When rhombohedral Li₂SiSeO₆ (space group R3, #146) is calculated with PET-OMat-S (machine-learned potential) (remark: without LO-TO splitting), the highest-frequency Γ mode without LO–TO splitting is 735 cm^-1.
We ran LDA on Ge2PbS3 (space group P-3m1) (remark: without LO-TO splitting) and found that its highest-frequency Γ mode without LO–TO splitting is 258 cm^-1.
We ran SevenNet-0 (machine-learned potential) on TiGaH6 (space group R-3m) (remark: without LO-TO splitting) and found that its highest-frequency Γ mode without LO–TO splitting is 2095 cm^-1.
When monoclinic Cd₅Be₃S₇Te (space group Cm, #8) is calculated with MACE-MPA-0 (machine-learned potential) (remark: without LO-TO splitting), the highest-frequency Γ mode without LO–TO splitting is 516 cm^-1.
We ran PBEsol on tetragonal Sc₄RuAg₃ (space group P4/mmm, #123) (remark: without LO-TO splitting) and found that its highest-frequency Γ mode without LO–TO splitting is 295 cm^-1.
When tetragonal Ge₅C₃ (space group P4̄m2, #115) is calculated with GFN1-xTB (tight binding) (remark: without LO-TO splitting), the highest-frequency Γ mode without LO–TO splitting is 631 cm^-1.
When C15 ScNi₂ is calculated with PET-MAD-S 1.6 (machine-learned potential) (remark: without LO-TO splitting), the highest-frequency Γ mode without LO–TO splitting is 331 cm^-1.
When trigonal KMgBiI₆ (space group P312, #149) is calculated with PET-OMAD-S (machine-learned potential) (remark: without LO-TO splitting), the highest-frequency Γ mode without LO–TO splitting is 207 cm^-1.
We ran rVV10 on monoclinic C₉H₃F₂NO₂S (space group C2/c, #15) (remark: without LO-TO splitting) and found that its highest-frequency Γ mode without LO–TO splitting is 3175 cm^-1.
When tetragonal Ti₁₀Mn₈FeCo (space group I4/mmm, #139) is calculated with PBEsol (remark: without LO-TO splitting), the highest-frequency Γ mode without LO–TO splitting is 349 cm^-1.
We ran PET-OMAD-S+D3(BJ) (machine-learned potential) on tetragonal Cs₂HI (space group P4/mbm, #127) (+1% biaxial strain in the (001) plane, other dimensions held) (remark: without LO-TO splitting) and found that its highest-frequency Γ mode without LO–TO splitting is 650 cm^-1.
When cinnabar-type HgSe is calculated with PET-MAD-S 1.6+D3(BJ) (machine-learned potential) (remark: without LO-TO splitting), the highest-frequency Γ mode without LO–TO splitting is 226 cm^-1. In experiments on HgSe (F-43m), the highest zone-centre phonon is 133 cm⁻¹ (90 K, Raman scattering).
We ran MACE-MPA-0 (machine-learned potential) on orthorhombic IrCo₅Ag₂ (space group Amm2, #38) (remark: without LO-TO splitting) and found that its highest-frequency Γ mode without LO–TO splitting is 235 cm^-1.
When ZnPb4S3Se2 (space group I4/mmm) is calculated with PBEsol (remark: without LO-TO splitting), the highest-frequency Γ mode without LO–TO splitting is 332 cm^-1.
We ran SevenNet-0 (machine-learned potential) on FeCr2SnO6 (space group R3) (remark: without LO-TO splitting) and found that its highest-frequency Γ mode without LO–TO splitting is 628 cm^-1.
We ran Stillinger-Weber (force field) on rhombohedral Cd₇STe₆ (space group R3m, #160) (remark: without LO-TO splitting) and found that its highest-frequency Γ mode without LO–TO splitting is 327 cm^-1.
We ran PET-OMat-S (machine-learned potential) on MoCo4Ga3 (space group I4/mmm) (remark: without LO-TO splitting) and found that its highest-frequency Γ mode without LO–TO splitting is 248 cm^-1.
We ran EAM (force field) on tetragonal Mo₄Ag (space group I4/m, #87) (remark: without LO-TO splitting) and found that its highest-frequency Γ mode without LO–TO splitting is 251 cm^-1.
When monoclinic Sc₆ZrSnO₂ (space group Cm, #8) is calculated with MACE-MPA-0 (machine-learned potential) (remark: without LO-TO splitting), the highest-frequency Γ mode without LO–TO splitting is 429 cm^-1.
We ran r2SCAN on tetragonal Mn₂Ir₄InAl (space group P4/mmm, #123) (remark: without LO-TO splitting) and found that its highest-frequency Γ mode without LO–TO splitting is 332 cm^-1.
When MoWCr10 (space group P-1) is calculated with PBEsol (remark: without LO-TO splitting), the highest-frequency Γ mode without LO–TO splitting is 350 cm^-1.
We ran PBEsol on cubic CrMg₆ (space group Fm3̄m, #225) (remark: not the ground state; without LO-TO splitting) and found that its highest-frequency Γ mode without LO–TO splitting is 323 cm^-1.
When tetragonal Mo₃Mn₅ (space group P4/mmm, #123) is calculated with PET-OMat-S (machine-learned potential) (remark: without LO-TO splitting), the highest-frequency Γ mode without LO–TO splitting is 252 cm^-1.
When rhombohedral In₄BN₂As₃ (space group R3m, #160) is calculated with PET-OMAD-S (machine-learned potential) (remark: without LO-TO splitting), the highest-frequency Γ mode without LO–TO splitting is 947 cm^-1.